Within DFT-PBEsol, F6 Fe1 Pt1 (P-31c) (spins ferromagnetic) is found to have a unit-cell parameter a of 4.948 Å, a c-axis lattice parameter of 9.298 Å, a mass density of 6.147 g/cm³ and an average nearest-neighbor distance ⟨d<sub>NN</sub>⟩ of 1.966 Å.

Within DFT-r2SCAN, TaNb2W4Mo (R-3m) is found to have a unit-cell parameter a of 4.545 Å, a c-axis lattice parameter of 22.17 Å, a mass density of 15.05 g/cm³ and an average nearest-neighbor distance ⟨d<sub>NN</sub>⟩ of 2.718 Å.

Ni2 Pt2 Rh1 (C2/m) was studied in DFT-r2SCAN, where its unit-cell parameter a equals 8.335 Å, its lattice parameter b equals 3.783 Å, its c-axis lattice parameter equals 5.876 Å, its mass density equals 15.16 g/cm³, its average nearest-neighbor distance ⟨d<sub>NN</sub>⟩ equals 2.613 Å and its conventional-cell β equals 133.8 deg.

Within HSE06+D3, C<sub>16</sub>H<sub>11</sub>BrO (P2<sub>1</sub>/c) (at 2 GPa) is found to have a unit-cell parameter a of 8.808 Å, a lattice parameter b of 7.792 Å, a c-axis lattice parameter of 16.90 Å, a mass density of 1.833 g/cm³, an average nearest-neighbor distance ⟨d<sub>NN</sub>⟩ of 1.174 Å and a shortest H–neighbor distance in the first coordination shell of 1.079 Å.

Bi1 P2 Y3 (P-3m1) was studied in DFT-r2SCAN, where its unit-cell parameter a equals 4.120 Å, its c-axis lattice parameter equals 20.78 Å, its mass density equals 5.844 g/cm³, its average nearest-neighbor distance ⟨d<sub>NN</sub>⟩ equals 2.892 Å, its shortest P–neighbor distance in the first coordination shell equals 2.831 Å and its largest P–ligand distance in the first coordination shell equals 2.890 Å.

Au3 Bi4 La3 (I-43d) (at 2 GPa) was studied in DFT-HSE06, where its unit-cell parameter a equals 10.27 Å, its mass density equals 11.32 g/cm³, its average nearest-neighbor distance ⟨d<sub>NN</sub>⟩ equals 2.966 Å, its shortest Au–neighbor distance in the first coordination shell equals 2.890 Å, its largest Au–ligand distance in the first coordination shell equals 3.143 Å and its ΔV/V equals -2.575 %.

Within DFT-HSE06, O3 Sr1 Zr1 (Pnma) (-1.2% uniaxial strain along [100]) is found to have a unit-cell parameter a of 5.756 Å, a lattice parameter b of 8.211 Å, a c-axis lattice parameter of 5.802 Å, a mass density of 5.494 g/cm³, an average nearest-neighbor distance ⟨d<sub>NN</sub>⟩ of 2.177 Å and a shortest O–neighbor distance in the first coordination shell of 2.088 Å. In experiments on O3 Sr1 Zr1 (Pnma), a = 5.811, b = 8.196, c = 5.791 Å (diffraction, on the paper's own axes). In experiments on unstrained O3 Sr1 Zr1 (Pnma), the density is 5.48 g/cm³.

Bi2 C15 O15 W3 (P-1) (at 1.5 GPa) was studied in r²SCAN+rVV10, where its unit-cell parameter a equals 6.576 Å, its lattice parameter b equals 10.38 Å, its c-axis lattice parameter equals 16.42 Å, its mass density equals 4.330 g/cm³, its average nearest-neighbor distance ⟨d<sub>NN</sub>⟩ equals 1.316 Å and its shortest O–neighbor distance in the first coordination shell equals 1.142 Å. In the lab, Bi2 C15 O15 W3 (P-1) shows a = 6.927, b = 10.853, c = 17.25 Å (X-ray diffraction, on the paper's own axes).

Cl6 Cu2 Mo1 (R-3) was studied in r²SCAN+rVV10, where its unit-cell parameter a equals 6.201 Å, its c-axis lattice parameter equals 17.33 Å, its mass density equals 3.762 g/cm³ and its average nearest-neighbor distance ⟨d<sub>NN</sub>⟩ equals 2.235 Å.

Within DFT-r2SCAN, As1 In6 N2 P3 (Cm) is found to have a unit-cell parameter a of 6.870 Å, a lattice parameter b of 11.95 Å, a c-axis lattice parameter of 6.887 Å, a mass density of 5.494 g/cm³, an average nearest-neighbor distance ⟨d<sub>NN</sub>⟩ of 2.337 Å and a conventional-cell β of 109.0 deg.

Within DFT-PBEsol, Cd2 Mg1 S2 Se1 (I4mm) is found to have a unit-cell parameter a of 3.842 Å, a c-axis lattice parameter of 16.29 Å, a mass density of 5.417 g/cm³ and an average nearest-neighbor distance ⟨d<sub>NN</sub>⟩ of 2.642 Å.

Within DFT-r2SCAN, MnPt4Zn3 (Pmmm) is found to have a unit-cell parameter a of 3.506 Å, a lattice parameter b of 4.052 Å, a c-axis lattice parameter of 8.078 Å, a mass density of 14.92 g/cm³ and an average nearest-neighbor distance ⟨d<sub>NN</sub>⟩ of 2.670 Å.